Simulation summary

R-Nb2O5, sheared by +3.6% between the [010] and [001] axes by B1WC -> calculated band gap 3.6 eV [lab value: unstrained Nb2O5 (phase not stated): band gap = 3.4 eV (approximate)]
BiSb3STe5 (Pm, monoclinic), -1.2% [001] uniaxial strain by HSE06+D3(BJ) -> calculated band gap 0.5 eV
CsAuF6 (R-3, rhombohedral) by GAM -> calculated band gap 2.3 eV
NaAgF4 (I4/mcm) by LDA -> volume 12 Å³/atom [lab value: volume = 13.50 Å³/atom (diffraction)]
RbLiCd3O4 (Cm, monoclinic) by MACE-MPA-0 (machine-learned potential) -> shear modulus (Hill average) 24.42 GPa, Young's modulus (Hill average) 64.44 GPa, Poisson's ratio (Hill average) 0.319, longitudinal speed of sound in a polycrystal 4.073 km/s, transverse speed of sound in a polycrystal 2.099 km/s, elastic Debye temperature 275.2 K
Fr2AgSbBr2Cl4 (I4/mmm, tetragonal) by r²SCAN -> lowest optical phonon at the zone centre (negative if imaginary) 24.77 cm⁻¹, mean electronic relative permittivity 4.409, long-wavelength refractive index (mean over directions) 2.100, birefringence (extraordinary less ordinary index) 0.173
MgZr4Zn (P4/mmm, tetragonal) by LDA (VWN) -> density of states within about 0.2 eV of the Fermi level 1.032 states/eV per atom
CdZnAlIn3O8 (R3m, rhombohedral) by HSE06 -> volume 12 Å³/atom
Li2O (P42/mnm) by vdW-DF-C09 -> calculated band gap 3.3 eV [lab value: Li2O (Fm-3m): band gap = 8.0 eV]
L10 NiFe (P4/mmm, tetragonal) by LAK -> calculated band gap 0.0 eV
C2HgN2S2 (P2_1/c, monoclinic) by rVV10 -> formation energy 0.2 eV/atom [lab value: C2HgN2S2 (thiocyanate, C2/m): formation enthalpy = 48 kcal/mol (single crystal)]
K2NaLiSSe (Pmm2, orthorhombic), biaxially strained by -1% in the (100) plane by WC -> calculated smallest direct gap 2.522 eV
LiPbBr3 (P2_1/m, monoclinic) by HSE06 -> calculated band gap 4.0 eV
Mg4ZnO5 (C2/m, monoclinic) by AM05 -> electron effective mass 0.32 m_e
CdSnBiSb (Cm, monoclinic) by HISS -> density of states within about 0.4 eV of the Fermi level 0.185 states/eV per atom
Cu3NiAl8 (Pm-3m) by PBEsol (remark: without LO-TO splitting) -> highest zone-center phonon 334 cm-1